Simulation summary

## amorphous In-Ga-Zn-O (In:Ga:Zn = 5:1:6), O atom (neighbours Zn at 1.99 Å (which has 4 O), Zn at 1.99 Å (3 O), Zn at 2.01 Å (4 O), In at 2.29 Å (6 O); 2.37 Å from the defect) at an O vacancy holding two H (charge 0; as two H on metals; the missing O was bonded to 4 Zn; nearest metals Zn at 1.9 Å, Zn at 1.9 Å, Zn at 1.9 Å, Zn at 2.2 Å and Ga at 3.5 Å)
LAK on r²SCAN geometries results
remark: such values missed their lab check; a learned potential made the glass
NQCC C_Q for ¹⁷O: -2.00 MHz
electric-field-gradient (EFG) asymmetry η: 0.46

## bare Mo(110), band of the antisymmetric deformation of CH3 bonded to Mo and Si (the higher in wavenumber of 2 such; 2 modes per cell) at the reacting site after the step SiHMe3 → SiMe3* + H*, 1.1 nm² cell
r²SCAN+rVV10 results
remark: not checked against measurements; the product may have lower forms
integrated IR absorption intensity per cell, polarised along the surface normal: 0.3 km/mol

## single hydrogen atom on the (111) face of gold
GGA-PBEsol results
remark: the same calculation in r2SCAN+rVV10 missed its lab check on barriers
lowest hopping diffusion barrier: 0.052 eV

## amorphous In-Ga-Zn-O (In:Ga:Zn = 3:1:1), O atom (bonded to 1 In and 2 Ga; 2.60 Å from the defect) at interstitial H (charge -1; as a hydroxyl; nearest metals Ga at 2.6 Å, Ga at 2.7 Å, In at 2.7 Å, In at 2.8 Å and In at 3.2 Å)
r2SCAN meta-GGA results
remark: not checked against measurements; a learned potential made the glass; metals trap two of the electrons, and in HSE06 such forms are almost never as stable as charge +1; without the cell's charged background, about 0.2 eV higher per unit of positive charge; with the core hole its sign may differ
O 1s XPS binding energy shift (initial-state approximation) referenced to the mean of all O sites in the defect-free film: -0.16 eV
change in the atom's initial-state O 1s binding energy on introducing the defect: -0.18 eV

## tetragonal Li2Sn5 (P4/mbm)
r2SCAN meta-GGA results
cell parameter a: 10.289 Å
lattice parameter c: 3.107 Å
experimental value: a = 10.274, c = 3.125 Å (diffraction)

## cubic AlAs, complex of a Si-on-Al substitution and an O-on-As substitution, lowest-energy configuration for each charge state
HSE06 hybrid DFT results
remark: not checked against measurements
defect relaxation volume in charge state +1 at EF = E_VBM: -24.1 Å³
relaxation volume of the defect with charge +1, electron chemical potential at the CBM: -27.4 Å³
slope of defect formation energy vs. (001) biaxial tensile strain, charge state +1, Fermi level at VBM: 119 meV/%
rate of change of the formation energy with uniaxial-stress tensile strain along [110], q = +1, Fermi energy at the valence band edge, lowest value over orientations: -3 meV/%
maximum strain derivative of the defect formation energy over orientations, uniaxial tension along [110], charge state +1, Fermi level at the VBM: 119 meV/%

## HfSiO4 (I41/amd), Si on Hf's site next to Si on Hf's site, charge +1, spin 1/2, about C1 symmetry, nucleus: O with 1 Si at 1.70 Å and 1 Hf at 2.35 Å, with the most spin
PBEsol on HSE06 geometries results
a_iso(¹⁷O): -17.8 MHz
¹⁷O anisotropic hfi parameter (A∥ − a)/2: -89.4 MHz
eQV_zz/h at the ¹⁷O nucleus: -9.19 MHz
integrated spin magnetization in the atom's Voronoi volume: 0.614 electrons

## wurtzite GaN (P6_3mc), complex of a Ga vacancy defect and a S-on-N substitution, charge +1, spin 3/2, about C3v symmetry, nucleus: Ga with 4 N at 1.94 to 1.98 Å, 4.95 Å from the atom with the most spin
r²SCAN on HSE06 geometries results
remark: the ground state is unsure
e²qQ/h for ⁶⁹Ga: 8.77 MHz
integrated spin magnetization in the atom's Voronoi volume: 0.000 electrons

## pristine tungsten (110) substrate, O atom (bonded to S, and to W of the surface) of intact adsorbed MeSO3H, 0.88 nm⁻² coverage
r²SCAN ΔSCF on r²SCAN+rVV10 geometries results
remark: its lab check passed, but had no case like this; at best metastable, as a reacted form is lower
O 1s binding energy (referenced to the Fermi level, calibrated to one measured line): 532.63 eV

## H/Mo3Si(110) (adatom, Si-terminated surface, preadsorbed N(CH3)2 at 3.7 nm⁻²), slab area 1.35 × 10⁻¹⁴ cm² per cell
r²SCAN+rVV10//rev-vdW-DF2 results
remark: the same calculation in rev-vdW-DF2 missed its lab check on clean surfaces; the search may have missed a lower arrangement of the layer
ΔE_form, H2(g) reference: -0.18 eV
ΔE_ads relative to the clean surface (positive = weaker adsorption): -0.04 eV

## α-cristobalite SiO2(101) with 4.9 single silanols per nm², reaction O-SiMe2Cl* + H2O → O-SiMe2(OH)* + HCl (co-reactant's ligand exchange; following O-H* + SiMe2Cl2 → O-SiMe2Cl* + HCl; the grafted Si is bonded to one O of the surface), 1.63 nm² cell
HSE06-D3(BJ)//r²SCAN+rVV10 results
remark: not checked against measurements
E(pre-reaction complex) − E(surface) − E(gas-phase reactant): -0.73 eV
reaction energy from separated reactants to separated products: -0.11 eV
net energy change for adsorption plus surface reaction, starting from separated reactants and excluding product desorption: -0.61 eV
E_des of the gas-phase product: 0.50 eV

## amorphous In-Ga-Zn-O (In:Ga:Zn = 3:2:1), O atom (bonded to 1 In and 2 Ga; 2.77 Å from the defect) at an O vacancy (charge 0; the missing O was bonded to 2 In and 1 Ga; nearest metals In at 1.7 Å, In at 1.9 Å, Ga at 2.6 Å, Ga at 3.1 Å and Ga at 3.4 Å)
r2SCAN meta-GGA results
remark: not checked against measurements; a learned potential made the glass; with the core hole its sign may differ
O 1s XPS binding energy shift (initial-state approximation) referenced to the mean of all O sites in the defect-free film: 0.56 eV
change in the atom's initial-state O 1s binding energy on introducing the defect: 0.03 eV

## bare tetragonal SrTiO3(001), TiO2-ended, etch step Br2(g) → Br (on 1 O) + Br (on 1 Ti) (Br2 breaking its Br-Br bond), 1.21 nm² cell
r²SCAN+rVV10 results
zero-point energy contribution to the activation energy from the adsorbed state: 0.00 eV
change in zero-point energy from the separated reactants to the transition state: 0.02 eV
zero-point correction to the adsorption energy before reaction: 0.02 eV
change in zero-point energy from the separated reactants to the product: 0.03 eV

## A-type La2O3, complex of a Si-on-La substitution and a Ge-on-La substitution, charge -1, spin 1/2, about C1 symmetry, nucleus: Ge with 2 O at 1.91 to 1.95 Å, part of the defect and with the most spin
HSE06 hybrid DFT results
remark: this charge is never the stable one
⁷³Ge quadrupolar coupling constant: -50.0 MHz
EFG asymmetry (Vxx − Vyy)/Vzz: 0.58
integrated spin magnetization in the atom's Voronoi volume: 0.518 electrons
p contribution to the site's PAW-sphere spin magnetisation: 0.236 electrons
d contribution to the site's PAW-sphere spin magnetisation: 0.004 electrons

## cubic Ta (Im-3m), randomly placed Ru atoms on Ta sites, mean over directions with stationary atoms, 6.0 defects for every 100 sites of the host lattice
LDA + Kubo-Greenwood on PBEsol geometries results
residual resistivity ρ0: 10.4 uOhm cm
ρ_res/c (c = defect concentration): 1.7 μΩ cm per % of sites

## pristine cobalt (0001) substrate, surface Co atom (bonded to 9 Co, and to 2 F of the adsorbate; 0.1 Å above the adsorbate-free surface's top heavy atom) beside the adsorbed product of the step WF5* → WF4* + F* (earlier: WF6 dissociates at its bond to F), 1.19 nm⁻² coverage
RPBE ΔSCF on r²SCAN+rVV10 geometries results
remark: its lab check passed, but had no case like this; the product may have lower forms; about the mean of a spin-split line
Co 2p3/2 chemical shift referenced to the substrate's own Co 2p3/2 line: -0.14 eV